First-principles data

RbSn2Br5 (I4/mcm) by DFT-PBEsol → energy of formation -1.0 eV per atom
cubic diamond (carbon) by DFT-HSE06 → bulk modulus 470 GPa [experiment: bulk modulus = 442 GPa (diamond)]
ZrCl3 (P63/mcm) by r²SCAN-L → lattice constant a 6.506 Å, lattice constant c 6.023 Å [experiment: a = 6.383, c = 6.139 Å]
Ba3Cr2O8 (R-3m) by r²SCAN+D3 → spin moment of Cr 0.74 μB
rock-salt titanium(IV) carbide (Fm-3m) by rVV10 → volume 10 Å³ per atom [experiment: volume = 10.13 Å³/atom (diffraction)]
chalcopyrite CdGeAs2 (I-42d) by revPBE+D3 → longitudinal speed of sound 4.16 km/s, transverse speed of sound 2.19 km/s, Debye temperature 247 K [experiment: longitudinal speed of sound = 3.78 km/s, Debye temperature = 241 K (calorimetric, specific heat)]
Ag8GeS6 (Pna21), on the r2SCAN structure by r²SCAN with independent particles and HSE06's gap, where absorption reaches 1 per μm → calculated optical gap 1.69 eV [experiment: band gap = 1.4 eV (single crystal)]
barium orthovanadate (R-3m) by r²SCAN+D3 (remark: without LO-TO splitting) → top optical phonon 876 cm⁻¹
chalcopyrite zinc germanium diphosphide (I-42d) by SCAN → volume 20 Å³ per atom [experiment: volume = 20.05 Å³/atom (diffraction)]
D019 yttrium trialuminide by PET-OMat (a learned potential that was trained on PBE), at its own relaxed structure and not DFT's → volume 20 Å³ per atom
SrFe12O19 (P63/mmc) by r²SCAN+D4 (remark: without LO-TO splitting) → top optical phonon 705 cm⁻¹ [experiment: SrFe12O19 (hexagonal M-type hexaferrite, P63/mmc): highest zone-centre phonon = 734 cm⁻¹ (film, 300 K, Raman)]
delafossite silver indium oxide (R-3m) by RPBE → lattice constant a 3.378 Å, lattice constant c 19.288 Å [experiment: a = 3.277, c = 18.878 Å (diffraction)]
paramelaconite (Cu4O3) by AM05 → net moment 0.1 μB per atom
cristobalite-like boron orthophosphate by DFT (LDA) → lattice constant a 4.312 Å, lattice constant c 6.623 Å [experiment: a = 4.33 Å (powder, X-ray diffraction)]
BFeO4Pb (Pnma) by rev-vdW-DF2 → energy of formation -1.8 eV per atom
rock-salt ZrN (Fm-3m) by r²SCAN0 → lattice constant a 4.563 Å [experiment: a = 4.578 Å]